First-principles data

We ran HSE06 on 2H-AgInO2 (P63/mmc) and found that its calculated Eg (direct) is 2.52 eV. Measurements on AgInO2 (3-layer polytype, R-3m) find a smallest direct gap of 3.0 eV (powder, diffuse reflectance).